First-principles data

MACE-MPA-0 (machine-learned potential) gives K5AgS3 [P-62m] (+3% biaxial strain in the (0001) plane) a strain energy E$_{s}$ of 9.430 meV/atom and a mean biaxial stress (tension positive) of 1.333 GPa.
DFT (PBEsol) gives an isolated sheet of CdSe (cadmium selenide) an average nearest-neighbor distance of 2.731 Å, a distance between the outermost atomic planes of 3.239 Å, a cell length a of 3.862 Å and a ⟨d$_{NN}$⟩ (Cd site, 5-fold coordination) of 2.768 Å.
PBE+D3 gives trigonal C$_{5}$GeSn$_{6}$ [No. 156] (at 2 GPa) an average volume per atom of 18 Å3/atom.
rev-vdW-DF2 gives Pt [Fm-3m] (at 8 GPa) an electronic DOS in a window of about ±0.2 eV centered on the Fermi energy of 1.782 states/eV per atom and an average band velocity magnitude at E$_{F}$ of 4.302 10⁵ m/s.
DFT (PBE) gives monoclinic AgCu$_{7}$O$_{4}$ [No. 12] a hole eff. mass (directional harmonic avg.) of 1.765 m₀.
DFT (PBEsol) predicts that KLaFeBiO6 [F-43m] has a magnetization M of 0.3 μB per atom.
PET-OMat-S (machine-learned potential) predicts that hexagonal CoMnP [No. 189] (under biaxial strain of -1.2% in the (0001) plane) has an average volume per atom of 11 Å3/atom. Experimentally, unstrained CoMnP (Pnma) has a volume of 11.64 Å³/atom (diffraction).
DFT (LDA) gives orthorhombic ordered Ge$_{0.5}$Sn$_{0.5}$O [No. 36] (remark: doubtful: it includes the strain energy of another functional's geometry) an enthalpy of formation of -1.3 eV/atom.
DFT (PBE) predicts that tetragonal C$_{2}$HfW [No. 123] has an average volume per atom of 11 Å3/atom.
vdW-DF-cx gives trigonal CrN$_{2}$Ti [No. 156] (+1.5% uniaxial strain parallel to [0001]) a magnetization M of 0.6 μB per atom.
DFT (PBE) gives orthorhombic AlGaSrTe$_{4}$ [No. 23] (in the BaGaAlTe$_{4}$ lattice) an average nearest-neighbor distance of 2.806 Å and a ⟨d$_{NN}$⟩ (Sr site, 8-fold coordination) of 3.639 Å.
DFT (PBEsol) gives monoclinic ordered Ge$_{0.75}$Si$_{0.25}$O$_{2}$ [No. 5] (under biaxial strain of +2% in the (001) plane) an average volume per atom of 15 Å3/atom.